Simulation summary

When ordered Mg0.6Zn0.4S0.6Se0.4 in R3m (uniaxial [1-100] strain of -2.25%) is calculated with GGA-PBEsol, the εs is 8.0.

We ran r²SCAN on MgBa2S2Br2 in I4/mmm (-1% (100) biaxial strain) (remark: without LO-TO splitting) and found that its highest Γ-point phonon frequency is 387 cm⁻¹.

We ran LDA on Ga2AlN2P in Imm2 (remark: doubtful: it includes the strain energy of another functional's geometry) and found that its ΔEf is -0.64 eV atom⁻¹.

We ran EAM (force field) on NiPd2 in I4/mmm (uniaxial [001] strain of +2%) and found that its lowest optical-branch frequency at the BZ center (negative for an imaginary mode) is 111.8 cm⁻¹.

We ran GGA-PBEsol on MgLu2 in P6_3/mmc and found that its ρ0λ within the basal plane is 20.06 10⁻¹⁶ Ω m², its ρλ along the c-axis is 20.79 10⁻¹⁶ Ω m², its Poisson's ratio (Voigt–Reuss–Hill average) is 0.250, its longitudinal wave velocity of the polycrystalline aggregate is 3.218 km/s, its transverse sound velocity vt of the polycrystalline aggregate is 1.857 km/s and its θD^el is 207.0 K.

We ran r²SCAN on ZnIn2ZrN4 in I-4 (remark: doubtful) and found that its hole effective mass (harmonic mean over directions) is 1.796 m_e.

When CSi9 in I-4 is calculated with MS1, the ΔEf is 0.07 eV atom⁻¹.

We ran GGA-PBEsol on ZrYN2 in R-3m and found that its ρ0λ averaged over transport directions is 11.67 10⁻¹⁶ Ω m², its ρ0λ within the basal plane is 12.04 10⁻¹⁶ Ω m², its ρλ along the c-axis is 10.99 10⁻¹⁶ Ω m², its Poisson's ratio (Voigt–Reuss–Hill average) is 0.210, its longitudinal wave velocity of the polycrystalline aggregate is 8.002 km/s and its transverse sound velocity vt of the polycrystalline aggregate is 4.848 km/s.

When MoPt2-type VPt2 in Immm (+2% biaxial strain in the (001) plane, other dimensions held) is calculated with PET-MAD-S 1.6 (machine-learned potential) (remark: without LO-TO splitting), the highest Γ-point phonon frequency is 187 cm⁻¹.

We ran GGA-PBEsol on rocksaline MoMgN2 (uniaxial [11-20] strain of -0.8%) and found that its average volume per atom is 9.5 Å³ per atom. As measured, unstrained MoMgN2 (P63/mmc) has a volume of 9.68 Å³/atom (298 K, diffraction).

When Nb4Zr2C3 in P-3m1 is calculated with GGA-PBEsol (remark: without LO-TO splitting), the highest Γ-point phonon frequency is 617 cm⁻¹.

We ran r²SCAN on calcite calcium carbonate in R-3c (+0.75% (10-10) biaxial strain) and found that its lattice parameter a is 5.004 angstrom, its unit-cell edge length c is 17.09 angstrom, its ρ_calc is 2.672 g/cm³, its mean nearest-neighbor separation is 1.507 angstrom, its shortest Ca–neighbor distance in the first coordination shell is 2.366 angstrom and its first-shell Ca bond distance (max.) is 2.374 angstrom. When unstrained CaCO3 (calcite, R-3c) is measured, a = 4.99, c = 17.062 Å (powder, precipitated at 80 C, no additive, XRD) and the density is 2.71 g/cm³ (298 K).

When In2PtPd in Fm-3m is calculated with AM05 (remark: doubtful: it includes the strain energy of another functional's geometry), the ΔEf is -0.44 eV atom⁻¹.

We ran r²SCAN on TlAgSe in Pnma and found that its computed energy gap is 0.91 eV.

We ran GGA-PBEsol on Cu2CaSiS4 in I-42m and found that its εs is 10.7.

When Ga2Au2YSr in P-3m1 is calculated with LDA+U, the density of states N(E) averaged over approximately EF ± 0.2 eV is 0.514 states/eV per atom.